Simulation summary

When orthorhombic zinc germanium nitride (Pna2_1) is calculated with GGA-PBEsol, the hole conductivity effective mass (directional harmonic mean) is 0.509 m0.
We ran HSE06+D3(BJ) on GeS (Imma) (at 3 GPa) and found that its theoretical bandgap energy is 0.78 eV. When GeS (Pnma) at ambient pressure is measured, the band gap is 1.59 eV (single crystal, room-temperature absorption).
When Ti7Sn (I4/mmm) is calculated with GGA-PBEsol, the lowest ω_opt(Γ) (< 0 if imaginary) is 80.85 cm⁻¹.
When V2CuGe (Ama2) is calculated with SevenNet-0 (machine-learned potential) (remark: without LO-TO splitting), the highest-frequency Γ mode without LO–TO splitting is 292 cm⁻¹.
We ran HSE on ordered In0.75Al0.25Sn (Cmmm) and found that its DOS near E_F (about ±0.2 eV) is 0.399 states/eV per atom.
When Zn3S2Se (R3m) is calculated with GGA-PBEsol, the volume per atom is 20.2 Å³/atom.
We ran HSE on LiLa2AgO2S2 (P-4m2) and found that its theoretical bandgap energy is 3.37 eV.
When MnIrCoAl (P4/nmm) (+2.4% uniaxial strain along [001], other dimensions held) is calculated with rVV10, the elastic strain energy is 5.924 meV/atom and the uniaxial tensile stress (negative in compression) is 5.921 GPa.
When Cr3Pd (Pm-3n) is calculated with r²SCAN+rVV10 (remark: doubtful), the DOS near E_F (about ±0.2 eV) is 1.397 states/eV per atom.
When MgRuAl (Amm2) is calculated with r²SCAN, the DOS near E_F (about ±0.2 eV) is 0.352 states/eV per atom.
We ran GGA-PBEsol on FeNi4PdSb (P4/mmm) (on the lattice of FePt4PdSb) and found that its theoretical bandgap energy is 0.00 eV.
We ran DD-RSH-CAM on LiSb3O4Br2 (Amm2) (+2% biaxial strain in the (100) plane) and found that its theoretical lowest direct bandgap is 3.820 eV.
When MoNi7 (P-6m2) is calculated with GGA-PBEsol, the volume per atom is 10.9 Å³/atom.
We ran r²SCAN on W3VMn8 (P3m1) (-1.2% biaxial strain in the (0001) plane) and found that its cell length a is 4.610 angstrom, its length of lattice vector c is 7.726 angstrom, its ρ_calc is 12.17 g cm⁻³, its mean NN distance is 2.411 angstrom, its minimum distance from Mn to its nearest neighbors is 2.223 angstrom and its longest center-to-vertex distance in the Mn coordination polyhedron is 2.785 angstrom.
When ordered Sc0.5Al0.5N (C2/m) is calculated with LDA (remark: doubtful: it includes the strain energy of another functional's geometry), the heat of formation is -1.91 eV atom⁻¹.
When Ag2HgGeSe4 (Pmn2_1) (+1% biaxial strain in the (001) plane) is calculated with HSE, the theoretical lowest direct bandgap is 0.575 eV.